Crystal	Symmetry	System	expt.	Method	Remark	Result
boron antimonide (BSb)	-	2D form	-	DFT (PBEsol)	-	VBM depth below vacuum 4.57 eV
fluorite-type CoSi2	Fm-3m	-	Young's modulus = 160 GPa, C11 = 225 GPa (single crystal, 298 K, ultrasonic), C12 = 138 GPa (single crystal, 298 K, ultrasonic)	DFT (PBEsol)	-	density of states within about 0.2 eV of the Fermi energy 0.337 states/eV per atom; average vF 7.627 10⁵ m/s; Voigt–Reuss–Hill shear modulus 73.33 GPa; Young's modulus (Voigt–Reuss–Hill average) 195.5 GPa; C11 262.7 GPa; C12 160.9 GPa
Cu3AgPt	R3m, no. 160	-	-	MACE-MPA-0 (machine-learned potential)	without LO-TO splitting	highest phonon wavenumber at q = 0 (without LO–TO splitting) 222 cm⁻¹
SrPbTi2O6	P4/mmm	+0.75% biaxial strain in the (001) plane	-	DFT (PBE)	doubtful	direction-averaged hole mass mh (harmonic mean) 1.699 m_e
c-boron phosphide	-	uniaxial [110] strain of -1%	-	PBE+D3(BJ)	-	lowest optical-branch frequency at the BZ center (negative for an imaginary mode) 836.1 cm⁻¹
GeSnSe4	-	sheet, +0.8% biaxial strain in its plane	-	DFT-LDA	-	computed electronic band gap 0.22 eV
Al3InO6	R3, no. 146	-	-	DFT (PBEsol)	-	direction-averaged hole mass mh (harmonic mean) 2.220 m_e
calcium titanate (CaTiO3)	Pm-3m, no. 221	keeping the SrTiO3 lattice	-	DFT (PBE)	-	lowest optical-branch frequency at the BZ center (negative for an imaginary mode) -176.3 cm⁻¹
copper(I) bromide (CuBr)	-	2D form, keeping the CuI lattice	-	GFN1-xTB (tight binding)	without LO-TO splitting	highest phonon wavenumber at q = 0 (without LO–TO splitting) 154 cm⁻¹
AgSrLaTeO6	F-43m	-	-	r2SCAN meta-GGA	-	formation enthalpy -1.98 eV atom⁻¹
Cu2Cd3MgO6	P3m1, no. 156	(0001) in-plane biaxial strain of +0.8%	-	PET-OMat-S (machine-learned potential)	-	E(ε) − E(0) 0.647 meV/atom; average in-plane stress (tensile positive) 0.921 GPa
CaF2-type nickel disilicide	-	-	volume = 13.17 Å³/atom (diffraction)	DFT (PBE)	-	average volume per atom 13.5 Å^3/atom